Simulation summary

DFT-r2SCAN gives Sr$_2$AsH [R$\bar{3}$m] an atomic volume of 28 Å³ per atom. DFT-r2SCAN gives Ge4Ir2S5 [Cmc21] an atomic volume of 18 Å³ per atom. DFT-r2SCAN gives CaTeF6 [P1] an atomic volume of 15 Å³ per atom. DFT-r2SCAN gives LiPbSb$_2$ [P$\bar{3}$m1] an atomic volume of 26 Å³ per atom. DFT-r2SCAN predicts that Nb$_2$Sn [I4/mmm] has an atomic volume of 19 Å³ per atom. DFT-r2SCAN gives CaCu$_2$As$_2$ [I4/mmm] an atomic volume of 18 Å³ per atom. DFT-r2SCAN gives Sc2Mo2AlC2N [P63/mmc] an atomic volume of 12 Å³ per atom. DFT-PBEsol gives Zr$_2$Hg [I4/mmm] an atomic volume of 22 Å³ per atom. DFT-HSE06 gives SrZn$_2$As$_2$ [P$\bar{3}$m1] an atomic volume of 23 Å³ per atom. DFT-r2SCAN predicts that KICl$_2$ [P6$_3$/mmc] has an atomic volume of 41 Å³ per atom. Experimentally, KICl2 (P21/c) has a volume of 33.47 Å³/atom (diffraction). HSE06+D3 gives SbPoI [R3m] an atomic volume of 35 Å³ per atom. DFT-r2SCAN predicts that MoC [R3m] has an atomic volume of 10 Å³ per atom. DFT-r2SCAN predicts that Ac$_2$CuSe [Cmcm] has an atomic volume of 31 Å³ per atom. r²SCAN+rVV10 predicts that YAlC [Cmcm] has an atomic volume of 16 Å³ per atom. DFT-r2SCAN gives Na4AgAu [P4/mcc] an atomic volume of 26 Å³ per atom. r²SCAN+rVV10 predicts that Zn$_2$InN$_2$F [I$\bar{4}$m2] has an atomic volume of 14 Å³ per atom. DFT-PBEsol predicts that SnP [Pmma] has an atomic volume of 26 Å³ per atom. DFT-HSE06 predicts that Lu$_2$CuAuSe$_4$ [P3m1] has an atomic volume of 24 Å³ per atom. DFT-r2SCAN predicts that damiaoite (PtIn$_2$) has an atomic volume of 22 Å³ per atom. When it is measured, the volume is 21.37 Å³/atom (diffraction). r²SCAN+rVV10 gives Li$_3$Ca$_2$Cl$_7$ [P$\bar{1}$] an atomic volume of 23 Å³ per atom. r²SCAN+rVV10 gives ZrTa$_2$Mo [Fm$\bar{3}$m] an atomic volume of 18 Å³ per atom. r²SCAN+rVV10 gives Pt$_3$Bi$_2$ [P$\bar{6}$m2] an atomic volume of 21 Å³ per atom. DFT-r2SCAN gives SrCaSn [Pnma] an atomic volume of 35 Å³ per atom. Measurements on it find a volume of 35.12 Å³/atom (diffraction). DFT-HSE06 predicts that BaIn$_2$Te$_4$ [I422] has an atomic volume of 38 Å³ per atom.